DFT results

Crystal, Space group, Case, Functional, Volume [Å³/atom], experimental value
InAl₅AsSb₅, P3m1, -, DFT (LDA), 28.2, -
Cu₅Ag intermetallic, F-43m, -, DFT (LDA), 12.1, -
Sc₆CuAuIn₄ intermetallic, I4/mmm, -, PET-OMat-S (machine-learned potential), 21.3, -
Al₃GaPAs₃, R3m, -, GFN1-xTB (tight binding), 22.0, -
NaNO3, R32, -, MS-B86bl, 14.2, NaNO3 (R-3c): volume = 12.50 Å³/atom (diffraction)
LiInS₂ (lithium thioindate), R-3m, -, MACE-MPA-0 (machine-learned potential), 19.0, LiInS2 (Pna21): volume = 22.43 Å³/atom (diffraction)
ScMg₆Y intermetallic, P4/mmm, -, DFT (PBEsol), 23.6, -
SrTe (strontium telluride), P6₃/mmc, under 4.5 GPa pressure, DFT (r2SCAN), 34.4, -